First-principles data

Within PET-OMAD-S (machine-learned potential), Rb3Cs3Cd6AsP5 (space group P31m) (-0.75% uniaxial strain along [1-100]) is found to have an energy relative to the unstrained cell of 0.331 meV/atom and a uniaxial stress, positive in tension of -0.513 GPa.

CaNbVO$_6$ (space group Cm) (+1.5% shear strain between [010] and [100]) was studied in GGA-PBEsol, where its onset of strong absorption (10 per μm) equals 2.759 eV, its reflectance at 589 nm equals 20.06 %, its refractive index at 589 nm equals 2.623, its extinction coefficient at 589 nm equals 0.000, its refractive index at 193 nm equals 1.895 and its extinction coefficient at 193 nm equals 1.389.

CrGa$_{12}$ (space group Im-3) was studied in r²SCAN (remark: doubtful), where its formation energy equals 0.04 eV per atom.

Within PET-OMat-S (machine-learned potential), Ta$_3$W$_2$CN$_4$ (space group P3m1) is found to have a shear modulus (Hill average) of 202.6 GPa, a Young's modulus (Hill average) of 508.1 GPa, an elastic constant C11 of 629.5 GPa, an elastic constant C12 of 198.8 GPa, an elastic constant C13 of 186.0 GPa and an elastic constant C33 of 702.4 GPa.

AuCu3 (space group I4/mmm) (+1.5% uniaxial strain along [001]) was studied in GGA-PBEsol, where its density of states within about 0.2 eV of the Fermi level equals 0.282 states/eV per atom, its mean Fermi velocity equals 10.33 10⁵ m/s, its energy relative to the unstrained cell equals 0.766 meV/atom and its uniaxial stress, positive in tension equals 1.434 GPa.

Within GGA-PBEsol, CdZn$_3$Se$_3$Te (space group R3m) is found to have a formation energy of -0.55 eV per atom.

mercury sulfide (HgS) (space group P6$_3$/mmc) was studied in RPA@r2SCAN, where its energy relative to the P3221 structure equals 263.1 meV/atom.

bismuth oxytelluride (Bi$_2$O$_2$Te) (space group I4/mmm) (+0.5% uniaxial strain along [110]) was studied in MN12-SX, where its theoretical band gap equals 0.52 eV.

Within r2SCAN+D3(BJ), C12H12S4 (space group P21/c) (at 2 GPa) is found to have a theoretical band gap of 1.34 eV.

Within GLLB-SC, C4H10 (space group P21/c) (at 3 GPa) (remark: doubtful) is found to have a mean electron effective mass of 1.71 electron masses.

TaWZrS$_6$ (space group Cm) was studied in r2SCAN+D3(BJ), where its density equals 6.040 g/cm³, its mean distance to the nearest neighbour equals 2.456 Å, its lattice constant a equals 12.36 Å, its lattice constant b equals 3.332 Å, its lattice constant c equals 9.880 Å and its β of the conventional cell equals 118.8 °.

W$_2$RuCo$_2$Si$_4$ (space group P3m1) was studied in optB86b-vdW (remark: doubtful: it includes the strain energy of another functional's geometry), where its formation energy equals -0.22 eV per atom.

ε-FeSi (space group P213) was studied in PET-OMAD-S (machine-learned potential), where its longitudinal speed of sound in a polycrystal equals 7.667 km/s, its transverse speed of sound in a polycrystal equals 4.424 km/s and its elastic Debye temperature equals 664.4 K. When FeSi (P213) is measured, the Debye temperature is 690 K (from elastic constants, ultrasonic elastic constants).

Ag$_{13}$In$_3$ (space group Amm2) (+2% uniaxial strain along [100]) was studied in HSE, where its volume equals 18.6 Å³ per atom.

VNi (space group Pm-3m) was studied in r²SCAN, where its lattice constant a equals 2.914 Å, its density equals 7.357 g/cm³, its mean distance to the nearest neighbour equals 2.524 Å and its shortest distance from Ni to another atom equals 2.524 Å.

Mg$_2$CdZn$_2$S$_5$ (space group I-4m2) was studied in LMBJ, where its mean electron effective mass equals 0.31 electron masses.